Calculated properties

Cu₁₃Ti₅Te₁₁Se₅ (space group P1) by r2SCAN+rVV10 (remark: the magnetic order is undecided) => max. atomic moment 0.84 μB, μ_0M_s 0.01 T, energy of the lowest non-ferromagnetic order relative to the ferromagnetic state 0.0 meV per magnetic atom
RbMn2(PO4)2 (space group P-1) by r²SCAN => max. atomic moment 3.69 μB, μ_0M_s 0.00 T, energy of the lowest non-ferromagnetic order relative to the ferromagnetic state -80.2 meV per magnetic atom
CuO (space group P42/mmc) by r2SCAN+rVV10 => V/N 10.7 Å^3/atom [lab value: CuO (C2/c): volume = 9.85 Å³/atom (diffraction)]
CsAgCl2 (space group Cmcm) by HSE => computed minimum direct energy gap 4.23 eV